{"formula": "Hf3GaGe3SiTe", "sg": "I-4m2", "xc": "r²SCAN+rVV10", "calculated band gap [eV]": 0.00}
{"formula": "Hg1 Mo2 Te4", "sg": "P-3m1, No. 164", "xc": "r²SCAN+rVV10", "calculated band gap [eV]": 0.94}
{"formula": "Ba4 Ni3 O10", "sg": "Cmce, No. 64", "xc": "HSE06", "calculated band gap [eV]": 1.94}
{"formula": "Li1 O6 Sb1 Sn1 Zn1", "sg": "Pnn2, No. 34", "xc": "DD-r²SCANH with spin-orbit coupling", "calculated band gap [eV]": 5.27}
{"formula": "Ba2 Ca3 N6 Si2", "sg": "C2/m, No. 12", "xc": "DD-r²SCANH with spin-orbit coupling", "calculated band gap [eV]": 3.22}
{"formula": "Mg20PdZr9O40", "sg": "C2/m", "xc": "PBE0", "calculated band gap [eV]": 4.55}
{"formula": "MoCoNi2", "sg": "Pmmn", "xc": "r2SCAN", "calculated band gap [eV]": 0.00}
{"formula": "Ho2 Re2 Si3 Zr1", "sg": "Cmcm, No. 63", "xc": "r2SCAN", "remark": "4f levels left out", "calculated band gap [eV]": 0.00}
{"formula": "Ti5Hg3B4CN", "sg": "P3m1", "case": "no spin", "xc": "r2SCAN", "calculated band gap [eV]": 0.00}
{"formula": "Al2 Cu1 La2 Nd1 O9", "sg": "Imma, No. 74", "xc": "r2SCAN", "remark": "4f levels left out", "calculated band gap [eV]": 0.84}
{"formula": "V2O5", "sg": "Pnma", "xc": "HSE06+D3", "calculated band gap [eV]": 2.96, "observed": "V2O5 (orthorhombic layered (Pmmn)): optical gap 2.3 eV (single crystal, 300 K, transmission EELS)"}
{"formula": "Ca4H5(NH)(NH2)", "sg": "Cm", "xc": "DD-r²SCANH", "calculated band gap [eV]": 3.88}
{"formula": "Mg2GeSiN4", "sg": "Pc", "xc": "G0W0 with spin-orbit coupling", "calculated band gap [eV]": 5.49}
{"formula": "Bi4 Hf1 O24 Pb1 Sr10", "sg": "P-1, No. 2", "xc": "HSE06", "calculated band gap [eV]": 2.34}
{"formula": "alpha-NaFeO2-type KBiS2", "xc": "HSE06", "calculated band gap [eV]": 2.14, "observed": "band gap 1.55 eV (powder, diffuse reflectance)"}
{"formula": "Ga1 La1 O4 Sr1", "sg": "Cmcm, No. 63", "xc": "HSE06", "calculated band gap [eV]": 4.83}